First-principles data

[r2SCAN] TiSSe, freestanding sheet, uniaxial strain of -1.2% in the sheet plane, transverse to the shortest primitive vector: lattice constant a = 3.495 Å, lattice constant b = 5.974 Å, mean distance to the nearest neighbour = 2.455 Å, height between the outermost atoms = 3.117 Å, shortest distance from Se to its first shell of neighbours = 2.545 Å, longest distance from Se to its first shell of neighbours = 2.570 Å
[PET-OMat-S (machine-learned potential)] NiRu2Rh in P3m1: formation energy = 0.05 eV/atom
[PBE] Sb2Te3, freestanding sheet, +1.5% in-plane biaxial strain: ionization potential = 5.19 eV
[PET-OMat-S (machine-learned potential)] Ni4PdCo2 in R-3m (remark: without LO-TO splitting): highest zone-center phonon = 290 cm-1
[r2SCAN] sulvanite NbCu3S4: volume = 20.6 Å³/atom [experiment: volume = 20.80 Å³/atom (294 K, diffraction)]
[PBEsol] β-TaNO: formation energy = -2.07 eV/atom
[HSE06+D3(BJ)] ZnSe in P4/nmm: calculated band gap = 2.60 eV [experiment: ZnSe (F-43m): band gap = 2.67 eV (300 K, direct)]
[PBE] AlIn in R-3m: formation energy = 0.19 eV/atom
[PET-OMat-S (machine-learned potential)] Zn6WZr in P4/mmm: formation energy = -0.07 eV/atom
[PBE] MgSiO3 in R3c, ε = +3% along [0001], all other strain components zero: static dielectric constant = 15.1 [experiment: unstrained MgSiO3 (phase not stated): static permittivity = 6 (ceramic, at 1 MHz)]
[PW91] CsCl-type AlRh: density of states within about 0.2 eV of the Fermi level = 0.272 states/eV per atom, mean Fermi velocity = 5.688 10⁵ m/s
[PBEsol] Si2CO6 in C2 (remark: without LO-TO splitting): highest zone-center phonon = 1166 cm-1
[PBEsol] ZrHg2CaS4 in Pc: density = 5.911 g/cm³, mean distance to the nearest neighbour = 2.543 Å, lattice constant a = 6.748 Å, lattice constant b = 8.137 Å, lattice constant c = 6.969 Å, β of the conventional cell = 104.0 °
[PBEsol] Mg3P2 in P-3m1, (0001) biaxial strain, ε = +1%: lowest optical phonon at the zone centre (negative if imaginary) = 155.7 cm⁻¹, mean electronic relative permittivity = 9.381, long-wavelength refractive index (mean over directions) = 3.063
[GFN1-xTB (tight binding)] PbGeSi14 in P-42m: elastic constant C44 = 47.99 GPa
[HSE06@PBE] Al3In3PAs5 in P3m1, (0001) biaxial strain, ε = -1.5%: calculated band gap = 1.37 eV
[SevenNet-l3i5 (machine-learned potential)] Na2HOI in Pnma: volume = 25.2 Å³/atom
[LAK] Nb2ScNaO6 in P4/mmm (remark: doubtful: it includes the strain energy of another functional's geometry): formation energy = -2.57 eV/atom
[MACE-MPA-0 (machine-learned potential)] CaBaO2 in P4/mmm, in the BaSrO2 lattice: lowest optical phonon at the zone centre (negative if imaginary) = -203.2 cm⁻¹
[PET-MAD-S 1.6 (machine-learned potential)] MoTiN2 in P-6m2, ε_[0001] = +0.5%, uniaxial: volume = 9.9 Å³/atom
[PBE] In3B4As3Sb4 in R3m: calculated band gap = 0.00 eV
[revPBE] Al2YLaO6 in R32, ε = +2.4% along [0001], all other strain components zero: hole mass (harmonic mean over directions) = 1.633 m_e
[PBEsol] Al2GaAs3 in P3m1, ε_[1-100] = -1.6%, uniaxial: volume = 22.7 Å³/atom
[mBJ] TaO2F in P4/mmm: calculated band gap = 3.08 eV [experiment: TaO2F (Pm-3m): optical gap = 4.1 eV (powder, diffuse reflectance)]